Calculated properties

Within revTPSS, 4H hexagonal silver (under uniaxial strain of -3% in the [0001] direction, other dimensions fixed) (remark: doubtful: the k-mesh, or the interpolation on it, may be too coarse) is found to have a strain energy of 10.79 meV atom⁻¹ and a uniaxial stress (+ tensile, − compressive) of -6.819 GPa.
ZnInGeN3 (No. 9) was studied in DFT (r2SCAN), where its directionally averaged hole effective mass (harmonic mean) equals 0.387 m0.
Cs2AgGeBr5Cl (No. 107) was studied in DFT (r2SCAN), where its enthalpy of formation equals -1.33 eV atom⁻¹.
Within DFT (r2SCAN), MnFe4Pd2Ni (No. 123) (ε_[100] = -1.2%, uniaxial) is found to have an atomic volume of 12.9 Å³ per atom.
CoNi3 (No. 59) was studied in EAM (force field) (remark: without LO-TO splitting), where its maximum zone-center phonon frequency (no LO-TO splitting) equals 312 1/cm.
ordered In0.25Al0.75As0.125P0.125Sb0.75 (No. 8) (under biaxial strain of -4.5% in the (001) plane) was studied in hybrid DFT (HSE06), where its computed electronic band gap equals 0.47 eV.
AsOF (No. 9) was studied in TASK, where its computed electronic band gap equals 5.58 eV.
Al4BN4Sb (No. 160) was studied in DFT (r2SCAN), where its electronic density of states near the Fermi level (within about 0.2 eV) equals 0.098 states/eV per atom.
Sc4Bi3Se (No. 65) (Immm atomic arrangement with 42% mixed pairs) was studied in DFT (r2SCAN), where its electronic density of states near the Fermi level (within about 0.4 eV) equals 0.398 states/eV per atom and its total-energy difference E − E(ordered Cmmm) equals -0.015 meV atom⁻¹.
Within DFT (r2SCAN), YNiAl4Ga2 (No. 166) is found to have an electronic density of states near the Fermi level (within about 0.2 eV) of 0.404 states/eV per atom.
Within DFT-PBEsol, YGaN2 (P3m1) (at 3 GPa) (remark: doubtful) is found to have a directionally averaged hole effective mass (harmonic mean) of 1.637 m0.
LiCd2GaSe4 (No. 121) was studied in vdW-DF-C09, where its atomic volume equals 26.2 Å³ per atom.
CdZn6Se7 (R3m) was studied in DFT-PBEsol, where its lowest zone-centre optic mode frequency (negative when imaginary) equals 25.35 1/cm.
CrVO4-type indium vanadate was studied in PET-MAD-S 1.6 (machine-learned potential), where its atomic volume equals 13.6 Å³ per atom. Experimentally, it has a volume of 13.53 Å³/atom (diffraction).
CoNi3Si8 (No. 65) (under biaxial strain of +0.75% in the (010) plane) was studied in GFN1-xTB (tight binding), where its atomic volume equals 14.6 Å³ per atom.
VCu6In (No. 123) was studied in MACE-MPA-0 (machine-learned potential) (remark: not the ground state), where its stiffness matrix element C44 equals 72.67 GPa, its polycrystalline Poisson's ratio ν (Hill average) equals 0.351, its aggregate compressional wave velocity V_P equals 4.413 km s⁻¹, its v_t (polycrystal) equals 2.112 km s⁻¹ and its Debye temperature from elastic constants equals 296.9 K.
In4P3Bi (No. 121) was studied in PET-OMAD-S (machine-learned potential), where its atomic volume equals 28.0 Å³ per atom.
Fe3Al2 (No. 43) was studied in OFR2, where its computed electronic band gap equals 0.00 eV.
Within rVV10, HfWS2Se2 (No. 164) is found to have an enthalpy of formation of -0.93 eV atom⁻¹.
Within r2SCAN+rVV10, TlNbOBr4 (C2) (+0.8% biaxial strain in the (010) plane) (remark: doubtful: the k-points may have missed a band edge, or a crossing of bands) is found to have an average electron effective mass of 0.93 m0.
NiZnC4N4 (No. 132) (at 6 gigapascals) was studied in DFT-PBEsol, where its atomic volume equals 14.5 Å³ per atom.
CoPt2Cu3 (Pmmm) was studied in EAM (force field), where its atomic volume equals 12.3 Å³ per atom.
Ta2TiSi3C6 (No. 156) (under biaxial strain of +1% in the (11-20) plane) was studied in optB88-vdW (remark: doubtful: the average over energy may be far from the value at the Fermi level itself, and can even change the other way), where its electronic density of states near the Fermi level (within about 0.4 eV) equals 0.310 states/eV per atom.
Within TM, Li2InBiBr6 (No. 148) is found to have an enthalpy of formation of -1.20 eV atom⁻¹.
lutetium monotelluride (No. 187) was studied in DFT-PBEsol, where its atomic volume equals 26.6 Å³ per atom. In the lab, LuTe (Fm-3m) shows a volume of 26.48 Å³/atom (diffraction).
Within GLLB-SC, 1T-HfSe2 (P-3m1) (+3% uniaxial strain along [0001], other dimensions held) is found to have an average electron effective mass of 0.50 m0.
Within HSE06+BSE, Xe (P63/mmc) (at 4.5 GPa) is found to have a RI at 589 nm (incl. excitons) of 1.893. As measured, Xe (solid, Fm-3m) at ambient pressure has a refractive index of 1.443 (at 546.1 nm, solid at the triple point).
Within MACE-MPA-0 (machine-learned potential), In4Al3P4As3 (No. 160) (at 1 gigapascals) is found to have an atomic volume of 24.7 Å³ per atom.
ordered AgIn0.5Ga0.5O2 (No. 149) was studied in mBJ, where its computed electronic band gap equals 1.48 eV.
Within r2SCAN+D3(BJ), ordered ZrS0.5Se1.25Te0.25 (No. 156) (under biaxial strain of +0.75% in the (0001) plane) is found to have an atomic volume of 25.7 Å³ per atom.
Cd4ZnS4Te (Imm2) was studied in PET-OMAD-S (machine-learned potential), where its B_0 equals 57 GPa.
LiSc2BiO6 (No. 146) (under biaxial strain of -1.5% in the (0001) plane) was studied in hybrid DFT (HSE06), where its ε_⊥ (normal to the (0001) plane) equals 1.152 %.